DFT results

Compound; Space group; System; Theory; Remark; Result; lab value
w-BN; -; -; GGA-PBEsol; -; ΔEf -1.34 eV atom⁻¹; formation enthalpy -262 kJ/mol (w-BN (wurtzitic), 298 K, derived from measured w-BN to h-BN transformation enthalpy, differential scanning calorimetry)
CaCo2ZrO6; R32; -; MACE-MPA-0 (machine-learned potential); -; volume 10.5 A^3/atom; -
lanthanum lead tin oxide La2PbSnO6; R-3, rhombohedral; -; SevenNet-0 (machine-learned potential); -; ΔEf -2.41 eV atom⁻¹; -
chromium iron phosphide CrFe2P12; P2_1/c, monoclinic; -; GGA-PBE; -; "lattice parameter a 4.710 Å; unit-cell edge length b 13.72 Å; cell parameter along the c axis 7.078 Å; lattice angle β of the conventional cell 101.5 deg"; -
yttrium scandium nitride YSc2N3; Immm, orthorhombic; -; GGA-PBE; -; "lattice parameter a 3.283 Å; unit-cell edge length b 4.676 Å; cell parameter along the c axis 9.874 Å; theoretical density 4.838 g/cm^3; mean distance to the closest neighbouring atom 2.280 Å"; -
Mn3SnC; R-3m; -; GGA-PBE; -; magnetic moment per atom 0.00 Bohr magnetons per atom; Mn3SnC (cubic antiperovskite, Pm-3m): saturation moment per atom 0.234 μB (powder, 5 K, SQUID magnetization)
Ge2CO2; I-4m2, tetragonal; -; MACE-MPA-0+D3(BJ) (machine-learned potential); without LO-TO splitting; highest optical phonon frequency at Γ 662 1/cm; -
tetragonal WSi2; I4/mmm, tetragonal; -2.4% biaxial strain parallel to (001); GGA-PBE; -; volume 13.2 A^3/atom; unstrained WSi2 (I4/mmm): volume 13.48 Å³/atom (diffraction)